{"compound": "rhombohedral In₅PAs₄", "space_group": "R3m, no. 160", "method": "PBE0", "theoretical direct band gap [eV]": 1.245}
{"compound": "Ba2SrTi3O9", "space_group": "Cmmm", "system": "+2.4% uniaxial strain along [100]", "method": "PBEsol", "cell volume per atom [Å3/atom]": 12.5}
{"compound": "monoclinic Cd₆Mg₂S₃Se₅", "space_group": "Cm, no. 8", "system": "-1% (001) biaxial strain", "method": "r2SCAN", "lattice constant a [Å]": 28.23, "lattice parameter b [Å]": 4.204, "c lattice constant [Å]": 7.424, "volumetric mass density [g/cm3]": 4.727, "average nearest-neighbor distance [Å]": 2.548, "shortest S–X distance (X in the first shell) [Å]": 2.432}
{"compound": "rhombohedral Al₅Ni", "space_group": "R-3c, no. 167", "method": "MACE-MPA-0 (machine-learned potential)", "incompressibility [GPa]": 96}
{"compound": "rhombohedral V₃MnLi₂O₈", "space_group": "R3m, no. 160", "method": "HSE06", "theoretical Eg [eV]": 1.74}
{"compound": "triclinic CuAl", "space_group": "P-1, no. 2", "system": "+2% axial strain in the [001] direction", "method": "EAM (force field)", "cell volume per atom [Å3/atom]": 13.5, "observed": "unstrained CuAl (C2/m): volume = 14.03 Å³/atom (diffraction)"}
{"compound": "orthorhombic AlGaInAs₃", "space_group": "Imm2, no. 44", "method": "optB88-vdW", "remark": "doubtful: it includes the strain energy of another functional's geometry", "formation energy [eV atom⁻¹]": -0.39}
{"compound": "Au2PdIn", "space_group": "P4/mmm", "system": "-3% biaxial strain in the (001) plane", "method": "PBEsol", "remark": "without LO-TO splitting", "maximum zone-center phonon frequency (no LO-TO splitting) [1/cm]": 170}
{"compound": "orthorhombic Ta₂LiKO₆", "space_group": "Pmm2, no. 25", "system": "-0.8% axial strain in the [010] direction", "method": "MACE-MPA-0 (machine-learned potential)", "cell volume per atom [Å3/atom]": 12.9}
{"compound": "trigonal AlInN₂", "space_group": "P3m1, no. 156", "method": "PBE+D3(BJ)", "electron effective mass [m₀]": 0.15}
{"compound": "orthorhombic Ni₅PtFe₂", "space_group": "Pmm2, no. 25", "system": "+2% axial strain in the [001] direction", "method": "PBEsol", "first-shell Ni bond distance (max.) [Å]": 2.594, "average transverse strain [%]": -0.705}
{"compound": "tetragonal VInBa₂O₆", "space_group": "P4/mmm, no. 123", "method": "HSEsol", "theoretical Eg [eV]": 0.00}
{"compound": "rhombohedral CoPdOS", "space_group": "R3m, no. 160", "system": "-1% (11-20) biaxial strain", "method": "PBEsol", "theoretical Eg [eV]": 0.00}
{"compound": "monoclinic AgInP₂O₆", "space_group": "C2, no. 5", "method": "r2SCAN", "remark": "doubtful: it includes the strain energy of another functional's geometry", "formation energy [eV atom⁻¹]": -1.71}
{"compound": "tetragonal PbTiSr₂O₆", "space_group": "P4/mmm, no. 123", "method": "SCAN", "electron effective mass [m₀]": 0.22}
{"compound": "orthorhombic AuTh", "space_group": "Cmcm, no. 63", "system": "+0.5% (001) biaxial strain", "method": "r2SCAN", "lattice constant a [Å]": 3.887, "lattice parameter b [Å]": 11.83, "c lattice constant [Å]": 4.556, "volumetric mass density [g/cm3]": 13.60, "average nearest-neighbor distance [Å]": 3.015, "shortest Au–X distance (X in the first shell) [Å]": 2.919}